## VMoIrAu [Pmmm]
DFT (PBEsol) results
DOS within ~0.2 eV of E$_F$: 0.722 states/eV per atom
mean Fermi speed: 3.797 10⁵ m/s
G$_H$: 145.8 GPa
E$_{VRH}$: 371.7 GPa
free-carrier plasma energy averaged over all directions: 5.311 eV
ρ × λ (directional average): 9.314 10⁻¹⁶ Ω m²

## orthorhombic LaLu$_3$O$_4$F$_4$ [No. 44]
DFT (PBEsol) results
remark: doubtful
reciprocal of the direction-averaged inverse hole effective mass: 3.246 m_e

## tetragonal Cu$_2$ZnSnS$_4$ [No. 112]
r2SCAN+SOC results
volume per atom: 19.8 Å3/atom
observed: Cu2ZnSnS4 (I-4): volume = 20.02 Å³/atom (293 K, diffraction)

## tetragonal GeC [No. 136], lattice parameters set to SiC values
HSE06 hybrid DFT results
calculated direct band gap: 3.525 eV

## tetragonal Sr$_2$CaGaN$_3$ [No. 123]
BEEF-vdW results
minimum optical phonon frequency ω$_{min}$ at the Γ point (imaginary modes negative): -64.36 cm⁻¹

## GeSi3 [Cc], +1.5% uniaxial strain along [100]
DFT-LDA results
DOS within ~0.2 eV of E$_F$: 0.125 states/eV per atom

## tetragonal SrPtGe$_3$ [No. 107], P = 5 GPa
BEEF-vdW results
volume per atom: 20.3 Å3/atom

## Tl2SBr6 [Fm-3m]
DFT (PBEsol) results
remark: doubtful
reciprocal of the direction-averaged inverse hole effective mass: 0.977 m_e